Simulation summary

tetragonal BiCu2LiS4 (space group I-42m, tetragonal), ε_biax = -0.75% in the (001) plane | hybrid DFT (HSE06) | atomic volume 21 Å3/atom
Heusler InPd2Ti | HISS | frequency of the lowest Γ-point optical mode (negative values denote imaginary frequencies) 76.33 1/cm
monoclinic ordered BeHg2Te0.5Se2.5 (space group Cm, monoclinic), ε_biax = -3% in the (001) plane | DFT-PBEsol | frequency of the lowest Γ-point optical mode (negative values denote imaginary frequencies) 24.82 1/cm
hexagonal ditungsten nitride (space group P63/mmc, hexagonal), ε_biax = +1.5% in the (10-10) plane | PET-MAD-S 1.6 (machine-learned potential) | E_strained − E_unstrained 8.647 meV per atom | average of the two in-plane principal stresses (tension taken as positive) 7.652 GPa
tetragonal yttrium niobate (space group I41/amd, tetragonal) | DD-r²SCANH | calculated band-gap energy 6.7 eV; vs measured: YNbO4 (monoclinic fergusonite, C2/c): band gap = 4.55 eV (powder, UV-vis diffuse reflectance)
orthorhombic Lu2CaO4 (space group Cmcm, orthorhombic) | DFT (LDA) | calculated Eg^dir 3.009 eV
monoclinic Zn6S5O (space group Pm, monoclinic) | DFT-PBEsol | frequency of the lowest Γ-point optical mode (negative values denote imaginary frequencies) 60.21 1/cm
ZrTi2NbGe2 (space group P4mm) | DFT-PBEsol | electrical resistivity at 300 K 35 μΩ·cm
orthorhombic Ni2Nb (space group Immm, orthorhombic) | r²SCAN+rVV10 | average DOS within approximately ±0.2 eV of the Fermi level 0.688 states/eV per atom | mean Fermi speed 3.885 10⁵ m/s
tetragonal InScYN3 (space group I4mm, tetragonal), ε_biax = +0.8% in the (001) plane | DSH | calculated band-gap energy 1.9 eV
cubic GaCoFeV (space group F-43m, cubic), ε_biax = +1.6% in the (001) plane | DFT (r2SCAN) (remark: doubtful) | volumetric mass density 8.360 g/cm3 | mean nearest-neighbor separation 2.477 Å | minimum first-shell distance around Ga 2.477 Å | maximum distance from Ga to its first-shell neighbors 2.477 Å | ε⊥ (normal to the (001) plane) -2.465 %
cubic magnesium hexafluorotitanate (space group Fm-3m, cubic), in the MgZrF6 lattice | DFT-PBEsol | low-frequency dielectric constant 9
trigonal Ir2PdSi2 (space group P-3m1, trigonal) | OFR2 | average DOS within approximately ±0.2 eV of the Fermi level 0.549 states/eV per atom
Ca3Cd2Al (space group P4/mmm) | PET-MAD-S 1.6 (machine-learned potential) | c44 34.49 GPa | Voigt-Reuss-Hill Poisson ratio ν_VRH 0.249 | longitudinal wave speed cL in a polycrystal 4.090 km s⁻¹ | transverse wave speed cT in a polycrystalline solid 2.365 km s⁻¹ | θD^el 260.4 K
cubic Pt3Nb (space group Pm-3m, cubic), ε_biax = +1% in the (001) plane | CHGNet 0.3.0 (machine-learned potential) (remark: without LO-TO splitting) | highest Γ-point phonon frequency 102 1/cm
rhombohedral Ag4BaSb2 (space group R-3m, rhombohedral) | OFR2 | atomic volume 24 Å3/atom